First-principles data

Q: What does rev-vdW-DF2 give for AlB$_{3}$N$_{4}$ [#187]?
A: The average volume per atom is 10.7 A^3/atom.

Task: estimate the r2SCAN result for Ga3AlAs4 [I-42m] (+1.5% biaxial strain in the (100) plane) (remark: without LO-TO splitting).
Answer: maximum zone-center phonon frequency (no LO-TO splitting) 356 cm^-1

Q: What does PBEsol give for ScTlS$_{2}$ [#194] (+2% biaxial strain in the (10-10) plane, other dimensions held)?
A: The strain energy per atom is 7.378 meV per atom and the average in-plane normal stress (+ tensile, − compressive) is 2.539 GPa.

Measurements on unstrained Fe0.5Ni0.5 (alloy, Fm-3m) find an ordered moment of 2.6 μB (for Fe, neutron diffraction and magnetometry).
Task: estimate the PBE result for L10 NiFe [#123] (+0.75% uniaxial strain along [001]).
Answer: D(E) averaged from about 0.2 eV below to about 0.2 eV above E$_{F}$ 0.637 states/eV per atom, Fermi velocity averaged over the Fermi surface 4.647 10⁵ m/s, electron spin polarization in an energy window around E$_{F}$ -45.50 %, maximum local spin moment 2.661 Bohr magnetons, strain energy per atom 0.416 meV per atom and uniaxial stress (+ tensile, − compressive) 1.484 GPa

Q: What does PW91 give for AgCdO$_{2}$ [#166]?
A: The D(E) averaged from about 0.2 eV below to about 0.2 eV above E$_{F}$ is 0.784 states/eV per atom and the Fermi velocity averaged over the Fermi surface is 3.533 10⁵ m/s.

Q: What does PBEsol give for Hf$_{3}$Zr$_{3}$Al$_{6}$C$_{10}$ [#164] (-2% uniaxial strain along [0001])?
A: The D(E) averaged from about 0.4 eV below to about 0.4 eV above E$_{F}$ is 0.092 states/eV per atom, the strain energy per atom is 5.395 meV per atom and the uniaxial stress (+ tensile, − compressive) is -7.081 GPa.

Q: What does PBE give for Ba$_{3}$Mg$_{2}$HgB$_{3}$O$_{9}$F$_{3}$ [#146]?
A: The E$_{f}$ is -2.70 eV atom⁻¹.

Q: What does PBEsol give for LiCuO2 [C2/m] (at 2.5 GPa)?
A: The softest optical mode frequency at q = 0 (negative if unstable) is 176.1 cm^-1.

Task: estimate the r2SCAN result for Ga$_{4}$PBi$_{2}$Sb [#121] (at 1 GPa).
Answer: average volume per atom 27.4 A^3/atom

Task: estimate the SevenNet-0 (machine-learned potential) result for Mg3ZnSi2O8 [R-3m] (remark: without LO-TO splitting).
Answer: maximum zone-center phonon frequency (no LO-TO splitting) 804 cm^-1

As measured, TaSi2 (P6222) has a volume of 14.47 Å³/atom (diffraction).
Q: What does WC give for C40 TaSi2 [P6222]?
A: The average volume per atom is 14.5 A^3/atom.

Task: estimate the PET-OMAD-S (machine-learned potential) result for wurtzite Si$_{0.5}$Ge$_{0.5}$ (-1.2% uniaxial strain along [11-20]).
Answer: average volume per atom 21.0 A^3/atom

Q: What does r2SCAN give for IrSb$_{3}$ [#204]?
A: The calculated electronic band gap is 0.35 eV.

Q: What does LDA give for an isolated sheet of GeSb$_{2}$Te$_{4}$ (-2% biaxial strain in its plane)?
A: The calculated direct band gap is 0.595 eV.

Q: What does PBEsol give for CoAl2O4 [Fd-3m] (+3.6% biaxial strain in the (001) plane, other dimensions held)?
A: The net magnetization is 0.00 μB/atom.

Task: estimate the RPBE result for ordered Sn$_{0.25}$Si$_{0.25}$Ge$_{0.5}$ [#115].
Answer: K$_{0}$ 52 GPa